Computed values

Ca8GaGe2 (C2/m, monoclinic) by DFT-r2SCAN -> shear modulus 16.7 GPa, Young's modulus 41.9 GPa, Poisson ratio 0.25, density 2.64 g/cm³, hydrostatic bulk modulus 27.3 GPa, universal anisotropy index 1.2
Y3Sc2S7 (Cm, monoclinic) by DFT-r2SCAN -> shear modulus 45.9 GPa, Young's modulus 117 GPa, Poisson ratio 0.27, density 3.78 g/cm³, hydrostatic bulk modulus 85.7 GPa, universal anisotropy index 0.31
V4W3Cr2 (C2/m, monoclinic) by DFT-r2SCAN -> shear modulus 75.0 GPa, Young's modulus 205 GPa, Poisson ratio 0.36, density 11.6 g/cm³, hydrostatic bulk modulus 251 GPa, universal anisotropy index 0.84
ScFe2SiC (Cmcm, orthorhombic) by DFT-r2SCAN -> shear modulus 76.9 GPa, Young's modulus 198 GPa, Poisson ratio 0.29, density 5.27 g/cm³, hydrostatic bulk modulus 154 GPa, universal anisotropy index 0.58
SrCaZn (P4/nmm, tetragonal) by DFT-r2SCAN -> shear modulus 14.1 GPa, Young's modulus 35.0 GPa, Poisson ratio 0.24, density 3.17 g/cm³, hydrostatic bulk modulus 22.2 GPa, universal anisotropy index 0.18
Nb6RuAl (Pm-3, cubic) by DFT-r2SCAN -> shear modulus 84.9 GPa, Young's modulus 222 GPa, Poisson ratio 0.31, density 8.30 g/cm³, hydrostatic bulk modulus 194 GPa, universal anisotropy index 0.50
Sr2TcO4 (I4/mmm) by DFT-r2SCAN -> shear modulus 77.1 GPa, Young's modulus 196 GPa, Poisson ratio 0.27, density 5.73 g/cm³, hydrostatic bulk modulus 142 GPa, universal anisotropy index 0.25
Tm(OH)2Cl (P21/m) by r²SCAN+rVV10 -> shear modulus 36.6 GPa, Young's modulus 92.5 GPa, Poisson ratio 0.26, density 5.88 g/cm³, hydrostatic bulk modulus 60.6 GPa, universal anisotropy index 1.8
YAg2ScSe4 (P2/m) by DFT-r2SCAN -> shear modulus 16.1 GPa, Young's modulus 44.5 GPa, Poisson ratio 0.38, density 5.97 g/cm³, hydrostatic bulk modulus 63.2 GPa, universal anisotropy index 4.4
ZnHfF6 (Fm-3m, cubic) by DFT-r2SCAN -> shear modulus 34.2 GPa, Young's modulus 91.4 GPa, Poisson ratio 0.33, density 4.59 g/cm³, hydrostatic bulk modulus 92.0 GPa, universal anisotropy index 2.9
Heusler Fe2VGe by DFT-r2SCAN -> shear modulus 104 GPa, Young's modulus 262 GPa, Poisson ratio 0.26, density 8.22 g/cm³, hydrostatic bulk modulus 182 GPa, universal anisotropy index 0.43
ZrS2 (R-3m, rhombohedral) by r²SCAN+rVV10 -> shear modulus 21.4 GPa, Young's modulus 53.7 GPa, Poisson ratio 0.26, density 3.72 g/cm³, hydrostatic bulk modulus 28.2 GPa, universal anisotropy index 9.3; vs observed: ZrS2 (P-3m1): bulk modulus = 32.7 GPa (powder, synchrotron XRD without pressure medium); ZrS2 (phase not stated): density = 3.87 g/cm³ (hexagonal)
YScOSe2 (P4/nmm) by DFT-r2SCAN -> shear modulus 35.2 GPa, Young's modulus 91.8 GPa, Poisson ratio 0.31, density 4.94 g/cm³, hydrostatic bulk modulus 77.9 GPa, universal anisotropy index 1.6
La2CuAlSe5 (Cmc21, orthorhombic) by DFT-r2SCAN -> shear modulus 32.9 GPa, Young's modulus 84.3 GPa, Poisson ratio 0.28, density 5.80 g/cm³, hydrostatic bulk modulus 61.7 GPa, universal anisotropy index 0.38
K2Cu3P4O12F4 (P21/c, monoclinic) by DFT-r2SCAN -> shear modulus 22.5 GPa, Young's modulus 55.8 GPa, Poisson ratio 0.24, density 3.43 g/cm³, hydrostatic bulk modulus 34.4 GPa, universal anisotropy index 0.61
Mg3Ni4P4 (Immm, orthorhombic) by DFT-r2SCAN -> shear modulus 69.0 GPa, Young's modulus 178 GPa, Poisson ratio 0.29, density 4.95 g/cm³, hydrostatic bulk modulus 138 GPa, universal anisotropy index 0.39
Ba2InMoO6 (I4/mmm, tetragonal) by r²SCAN+U -> shear modulus 81.7 GPa, Young's modulus 208 GPa, Poisson ratio 0.28, density 6.82 g/cm³, hydrostatic bulk modulus 155 GPa, universal anisotropy index 0.05
BaCrSn2F8 (P-1, triclinic) by r²SCAN+U+rVV10 -> shear modulus 19.6 GPa, Young's modulus 50.8 GPa, Poisson ratio 0.29, density 5.24 g/cm³, hydrostatic bulk modulus 39.3 GPa, universal anisotropy index 2.1
bixbyite-type Tm2S3 by DFT-r2SCAN -> shear modulus 31.3 GPa, Young's modulus 82.2 GPa, Poisson ratio 0.31, density 5.92 g/cm³, hydrostatic bulk modulus 73.5 GPa, universal anisotropy index 0.02; vs observed: Tm2S3 (novel type): density = 6.06 g/cm³ (after shock compression)
Rb2K2BeP2 (R-3m, rhombohedral) by r²SCAN+rVV10 -> shear modulus 7.1 GPa, Young's modulus 19.1 GPa, Poisson ratio 0.33, density 2.26 g/cm³, hydrostatic bulk modulus 18.8 GPa, universal anisotropy index 2.9
Ag5Au6Ge (Immm, orthorhombic) by DFT-r2SCAN -> shear modulus 19.2 GPa, Young's modulus 54.7 GPa, Poisson ratio 0.43, density 14.2 g/cm³, hydrostatic bulk modulus 122 GPa, universal anisotropy index 2.1
BaC2O2N2 (R-3c, rhombohedral) by DFT-r2SCAN -> shear modulus 12.5 GPa, Young's modulus 34.6 GPa, Poisson ratio 0.39, density 3.72 g/cm³, hydrostatic bulk modulus 41.9 GPa, universal anisotropy index 14
V6NiRh (Pm-3, cubic) by DFT-r2SCAN -> shear modulus 105 GPa, Young's modulus 273 GPa, Poisson ratio 0.30, density 7.50 g/cm³, hydrostatic bulk modulus 224 GPa, universal anisotropy index 0.24
La2AgIn2 (C2/m) by DFT-r2SCAN -> shear modulus 23.6 GPa, Young's modulus 61.9 GPa, Poisson ratio 0.31, density 7.02 g/cm³, hydrostatic bulk modulus 53.4 GPa, universal anisotropy index 0.25
La2AuIn8 (P4/mmm, tetragonal) by DFT-r2SCAN -> shear modulus 26.4 GPa, Young's modulus 68.9 GPa, Poisson ratio 0.30, density 8.04 g/cm³, hydrostatic bulk modulus 58.3 GPa, universal anisotropy index 0.12
Mn4Zn2CN (P-3m1) by DFT-r2SCAN -> shear modulus 90.3 GPa, Young's modulus 214 GPa, Poisson ratio 0.19, density 6.75 g/cm³, hydrostatic bulk modulus 115 GPa, universal anisotropy index 0.03
NiMn(PO4)2 (R3) by r²SCAN+U -> shear modulus 70.8 GPa, Young's modulus 180 GPa, Poisson ratio 0.27, density 3.69 g/cm³, hydrostatic bulk modulus 133 GPa, universal anisotropy index 0.00
YbCuAl2 (R-3m, rhombohedral) by DFT-r2SCAN -> shear modulus 57.2 GPa, Young's modulus 140 GPa, Poisson ratio 0.22, density 6.81 g/cm³, hydrostatic bulk modulus 84.0 GPa, universal anisotropy index 0.03
Y2Ni3Zn (P63/mmc, hexagonal) by DFT-r2SCAN -> shear modulus 47.0 GPa, Young's modulus 124 GPa, Poisson ratio 0.32, density 7.30 g/cm³, hydrostatic bulk modulus 111 GPa, universal anisotropy index 0.48
Be5Te3Se2 (I-4m2) by DFT-r2SCAN -> shear modulus 47.1 GPa, Young's modulus 114 GPa, Poisson ratio 0.21, density 4.77 g/cm³, hydrostatic bulk modulus 66.3 GPa, universal anisotropy index 0.31
La2Pd4GaGe3 (P-4m2, tetragonal) by DFT-r2SCAN -> shear modulus 34.9 GPa, Young's modulus 95.1 GPa, Poisson ratio 0.36, density 8.46 g/cm³, hydrostatic bulk modulus 115 GPa, universal anisotropy index 1.1
Nb2SnB (P63/mmc, hexagonal) by DFT-r2SCAN -> shear modulus 82.6 GPa, Young's modulus 211 GPa, Poisson ratio 0.28, density 7.97 g/cm³, hydrostatic bulk modulus 160 GPa, universal anisotropy index 0.54